Simulation summary

formula; space group; case; method; remark; mean electron mass [electron masses]; experimental value
defect chalcopyrite CdGa2Se4; I-4; -; PBE+U; -; 0.14; electron mass = 0.14 m_e (single crystal, 13 K, analysis of measured exciton spectra)
tetragonal CaCdLa₄Se₈; I4̄, tetragonal; -; PBE; -; 0.31; -
monoclinic Al₅As₅InP; Cm, monoclinic; -; PBEsol; doubtful; 0.32; -
trigonal C₆Ge₅Pb; P3m1, trigonal; -; GFN1-xTB (tight binding); -; 0.39; -
Pb3GeSSe2Te; -; sheet, +1.5% uniaxial strain along a shortest lattice vector; PBEsol; -; 0.13; -
CuAlI3Br; Cm; -; optB88-vdW; -; 0.65; -
monoclinic O₄Sn₃Sr; Cm, monoclinic; -; r2SCAN+rVV10; -; 1.25; -
monoclinic Al₅InN₆; Cm, monoclinic; +2.4% equibiaxial strain in (100); vdW-DF-cx; -; 0.29; -
trigonal Hf₂S₃Se₅Zr₂; P3m1, trigonal; (0001)-plane biaxial strain: +3%, cell clamped out of plane; LDA; -; 0.53; -
monoclinic AuBr₄In; C2/m, monoclinic; -; PBE+D3(BJ); -; 0.33; -
trigonal C₈GeSi₇; P3m1, trigonal; under uniaxial strain of -2.25% in the [0001] direction, other dimensions fixed; r2SCAN; -; 0.34; -
trigonal Ba₂O₉SrTi₃; P3̄m1, trigonal; -; LDA+U; -; 0.62; -
rock-salt strontium sulfide; -; ε_[001] = +1%, uniaxial; WC; doubtful; 0.39; -
monoclinic GeO₈Sn₃; C2/m, monoclinic; +3% equibiaxial strain in (001); r2SCAN; -; 0.18; -
orthorhombic HfMg₄O₈Ti; P222₁, orthorhombic; -; PBEsol; doubtful; 4.57; -
scheelite hafnium germanate; -; at a pressure of 20 GPa; LAK; -; 0.84; -
Ga2AlBN4; R3m; -; PBEsol; -; 0.41; -
beta-silicon nitride; -; -2.25% equibiaxial strain in (101̄0); PBEsol; -; 0.68; Si3N4 (amorphous): electron mass = 0.5 m_e (film, approximate value)
trigonal MoSe₄W; P3̄m1, trigonal; -; LDA; -; 0.56; -
orthorhombic Ge₂HfO₈Si; Pmmm, orthorhombic; in the unit cell of HfSn₂SiO₈; PBEsol; -; 0.19; -
antimony trisulfide (Sb₂S₃); -; freestanding sheet; PBEsol; -; 0.20; -
hexagonal C₂GeSi; P6̄m2, hexagonal; ε_[0001] = +1%, uniaxial; vdW-DF-cx; -; 0.40; -
triclinic HfS₈Zr₃; P1, triclinic; -; PBE; -; 0.66; -
monoclinic CdO₆Sn₅; Cm, monoclinic; -; LDA; -; 0.41; -